Formula & Space group & Theory & Computed band gap [eV] & measured \\
\hline
Ca3V2O8 & C2/m & r2SCAN & 3.9 & Ca3V2O8 (R3c): optical gap 3.5 eV (fundamental absorption boundary, optical absorption) \\
tetragonal Ca$_2$O$_7$Si$_2$Sr & #139 & r2SCAN & 5.1 & - \\
KSrFe4As4 & P4/mmm & r2SCAN & 0.0 & - \\
rhombohedral Ba$_2$BiCaO$_6$ & #148 & r2SCAN & 0.0 & - \\
Hg2PCl2 & C2/m & HSE06 & 2.6 & - \\
cubic In$_3$S$_4$Ta & #217 & HSE06 & 2.6 & - \\
LiBaBi & P63/mmc & HSE06+D3 & 0.9 & - \\
cubic IO$_3$Rb & #217 & HSE06 & 4.0 & IO3Rb (R3m): band gap 4.0 eV (powder) \\